Pb2TiSnO6 [I4mm]
functional: SevenNet-l3i5 (machine-learned potential)
volume: 13.5 Å³/atom

Ag3Bi [Pm-3m]
functional: PBEsol
volume: 20.1 Å³/atom

sphalerite (ZnS)
functional: PBE
volume: 20.2 Å³/atom
measured: volume = 20.51 Å³/atom (diffraction)

SiGe2N4 [P21/m]
functional: LDA
volume: 11.3 Å³/atom

double perovskite Cs2AgInBr6
functional: PET-OMAD-S (machine-learned potential)
volume: 32.5 Å³/atom

BaZrFe4P4 [C2/m], +0.8% biaxial strain in the (100) plane
functional: PET-OMat-S (machine-learned potential)
volume: 15.2 Å³/atom

AgI [F-43m]
functional: LDA
volume: 32.2 Å³/atom
measured: volume = 34.31 Å³/atom (diffraction)

Cu2ZnSnSe4 [Ama2]
functional: PET-OMat-S (machine-learned potential)
volume: 24.0 Å³/atom
measured: Cu2ZnSnSe4 (I-42m): volume = 22.93 Å³/atom (diffraction)

B3AlN2P2 [P3m1]
functional: MACE-MPA-0 (machine-learned potential)
volume: 10.3 Å³/atom

KNaTe [Pnma]
functional: PBEsol
volume: 33.0 Å³/atom
measured: volume = 33.78 Å³/atom (diffraction)

CsRbH2 [R-3m]
functional: PBEsol
volume: 28.3 Å³/atom

CSi9 [Cm], -3.6% uniaxial strain along [001]
functional: r2SCAN
volume: 17.4 Å³/atom